Calculated properties

With PET-OMAD-S (machine-learned potential), we obtain for CuPt (P-6m2) (remark: without LO-TO splitting) a top zone-centre optical mode of 234 cm-1.

With PBEsol, we obtain for rock-salt SSr (Fm-3m) (shear strain of +1.5% between the [001] and [110] directions) a K0 of 53 GPa. Experimentally, unstrained SSr (Fm-3m) has a bulk modulus of 58 GPa.

With r2SCAN, we obtain for W3Nb2 (R-3m) an elastic stiffness c33 of 344.6 GPa, an elastic stiffness c44 of 116.8 GPa, a directionally averaged bare plasma frequency of 6.376 eV, a ħω_p,ab of 6.573 eV, an unscreened plasma frequency along c of 5.961 eV and a direction-averaged ρλ of 10.01 10⁻¹⁶ Ω m².

With PBE, we obtain for C2SiTi (P-4m2) a volume per atom of 11.8 A^3/atom.

Calculations on α-Tl (under 1 GPa pressure) with LDA (VWN) yield a DOS within ~0.2 eV of EF of 0.419 states/eV per atom and a mean magnitude of the group velocity on the Fermi surface of 11.23 10⁵ m/s.

With PBEsol, we obtain for rock-salt SrTe (Fm-3m) a volume per atom of 36.2 A^3/atom.

Calculations on AgPdSn2 (P-3m1) with PBEsol yield a volume per atom of 21.0 A^3/atom.

With PBEsol, we obtain for AlB2-type B2Y ((10-10) in-plane biaxial strain of +1.5%, no out-of-plane cell relaxation) a computed energy gap of 0.00 eV. Experimentally, unstrained B2Y (P6/mmm) has a band gap of 0 eV (metallic, no gap).

With PBEsol, we obtain for w-BN (P63mc) (at 2.5 GPa) a hole conductivity effective mass (directional harmonic mean) of 0.694 m₀, a modulus of rigidity (Hill average) of 393.3 GPa, a modulus of elasticity (Hill average) of 885.7 GPa, an elastic stiffness c11 of 964.9 GPa and an elastic stiffness c12 of 146.3 GPa. Measurements on BN (cubic, F-43m) at ambient pressure find a shear modulus of 409 GPa (isotropic average). Measurements on BN (hexagonal, P63/mmc) at ambient pressure find a Young's modulus of 85.495 GPa (ceramic, 298 K, hot-pressed, parallel to pressing).

Calculations on antifluorite Rb2S (Fm-3m) with PET-OMat-S (machine-learned potential) yield a volume per atom of 40.1 A^3/atom. In experiments on Rb2S (Fm-3m), the volume is 37.31 Å³/atom (diffraction).

Calculations on Cu3Pt (Pm-3m) (under 4.5 GPa pressure) with PBE yield a volume per atom of 12.7 A^3/atom.

Calculations on Lu (P63/mmc) with PBEsol yield an elastic Debye temperature θD of 200.4 K. Experiment gives Lu (P63/mmc) a Debye temperature of 185 K (hcp).

With PBEsol, we obtain for Al2GaP3 (P3m1) a formation energy per atom of -0.52 eV per atom.

With r2SCAN, we obtain for Al2B6Ti (R-3m) a DOS within ~0.4 eV of EF of 0.219 states/eV per atom and a mixing energy relative to TiB2 and AlB2 in the P6/mmm structure of 59.71 meV/atom.

Calculations on KYS2 (R-3m) (at 4 GPa) with PBEsol yield a volume per atom of 23.2 A^3/atom. Experimentally, KYS2 (R-3m) at ambient pressure has a volume of 25.54 Å³/atom (293 K, diffraction).

Calculations on MgO (uniaxial [001] strain of +0.8%) with rigid-ion Morse (force field) yield a total energy per atom referenced to zero strain of 0.440 meV/atom and a stress along the uniaxial loading direction (positive for tension) of 1.824 GPa.